Calculated properties

Task: estimate the a Pourbaix diagram (r2SCAN, with tabulated energies of ions and oxides) result for MAX-phase GaNb2C (pH: 7).
Answer: thermodynamic driving force for aqueous decomposition at pH 7 and a potential of 0 V 1.42 eV/atom, proportion of atoms other than O and H forming aqueous or gaseous species at 0 V and pH 7 25 % and Pilling–Bedworth ratio for the O-containing solids formed at pH 7 and 0 V 2.0

Q: What does r2SCAN give for GaZnBa2 in P21/m, #11 (remark: the magnetic order is undecided)?
A: The largest atomic magnetic moment is 0.07 μ_B, the J_s is 0.05 T and the abs(P(E_F)) is 22 %.

Q: What does r2SCAN give for Hf2GeP in P63/mmc, #194?
A: The net magnetic moment μ is 0.00 μ_B/atom.

Task: estimate the r2SCAN result for a (11-21)-oriented surface of Al2Pt3Nd in P6/mmm, #191.
Answer: surface energy γ 1.52 J m⁻²

Task: estimate the r2SCAN+rVV10 result for MnSr2As2 in Ibam, #72.
Answer: largest atomic magnetic moment 3.97 μ_B, J_s 0.00 T and energy advantage of parallel spin alignment over the best alternative arrangement -225 meV per magnetic atom

Task: estimate the r2SCAN+rVV10 result for a (102)-oriented surface of GaZn2CuTe4 in I-42m, #121.
Answer: surface energy γ 0.49 J m⁻²

Q: What does r2SCAN give for Mg2TeSe in R3m?
A: The hydrogenic donor binding energy is 65.8 meV, the hydrogenic donor radius is 15.4 angstrom and the total (electronic + ionic) dielectric constant ε_0 for screening of a point charge is 7.1.

Q: What does r2SCAN+rVV10 give for ScLiBr4 in P2/m, #10?
A: The net magnetic moment μ is 0.00 μ_B/atom.